Computed values

Experimentally, CuRh2O4 (I41/amd) has an ordered moment of 0.56 μB (for Cu, reduced by quantum fluctuations, at 4 K, by neutron diffraction, on a powder). PBEsol predicts that cubic spinel CuRh2O4 has a density of states N(E) averaged over approximately E_F ± 0.4 eV of 0.646 states/eV per atom, a spin polarisation near the Fermi level of -24.94 % and a maximum atom-resolved spin moment of 0.208 μB. PBE+D3(BJ) gives Zn substituting for Al (site 1 of 3) in Ga2Al3As4Sb in R3m (1 in 12) (remark: doubtful) a theoretical maximum gap around the Fermi energy of 0.471 eV. r2SCAN gives a (001)-oriented MoPt2-type VPt2 surface (12.6 Å film) (remark: doubtful: it includes the strain energy of another functional's geometry) a surface energy per unit area of 2.45 J/m^2. PBE+D3(BJ) gives a nanosheet of monoclinic Mo3SnTe8 in Pm, #6 (2 layers) a ⟨d_NN⟩ of 2.776 Å, a thickness d from the bottommost to the topmost atom of 25.18 Å and an average interlayer spacing of 13.89 Å. PBEsol predicts that neutral V(As) (next to 1 Ga and 3 In) in rhombohedral In2GaAlAs4 in R3m, #160 (32-atom cell) (remark: doubtful) has a total spin moment m_s of the cell of 0.327 μB and a maximum atom-resolved spin moment of 0.030 μB. PBEsol+D3(BJ) predicts that defect chalcopyrite CdIn2Te4 in I-4, #82 has a ΔH_f of -0.25 eV atom⁻¹. PET-OMAD-S (machine-learned potential) predicts that YSc2AlN4 in Cm has a Hill shear modulus of 126.3 GPa, a VRH Young's modulus of 306.0 GPa, a Hill-averaged Poisson ratio of 0.212, a longitudinal sound velocity v_l (polycrystalline) of 8.486 km s⁻¹, a v_t (polycrystal) of 5.133 km s⁻¹ and a Θ_D (elastic) of 751.9 K. PBEsol gives monoclinic ZnSnO3 in C2/m, #12 a bulk modulus of 129 GPa. r2SCAN predicts that a (001)-oriented orthorhombic Ti3O5 surface in Cmcm, #63 (5.0 Å film) has a maximum atom-resolved spin moment of 0.000 μB. rev-vdW-DF2 predicts that ZrNbB4 in Immm (remark: doubtful: it includes the strain energy of another functional's geometry) has a ΔH_mix relative to ZrB2 (P6/mmm) and NbB2 (P6/mmm) of 0.258 meV per atom. PBEsol predicts that cubic Al3InN4 in P-43m, #215 has a bulk modulus of 184 GPa. rVV10 predicts that neutral V(Ge) in rhombohedral GeBi2Te4 in R3m, #160 (28-atom cell, from the pure elements) has an E_form of 1.30 eV. r²SCAN+rVV10 predicts that Cl(O) (2-fold site) in monoclinic ZnWO4 (1 in 16) has a total spin moment m_s of the cell of 1 μB and a maximum atom-resolved spin moment of 0.332 μB. PBE gives a (11-20)-oriented rhombohedral NiSe surface (19.7 Å film) a density of states N(E) averaged over approximately E_F ± 0.2 eV of 0.523 states/eV per atom. Measurements on GaSe (phase not stated) find an ionisation energy of 5.4 eV. LDA gives a sheet of β-GaSe in P63/mmc (3 layers) a valence band maximum below the vacuum level of 5.32 eV. PBEsol gives neutral V(Zn) in rhombohedral CdZnAsCl in R3m, #160 (28-atom cell) a theoretical HOMO-LUMO gap of 0.000 eV.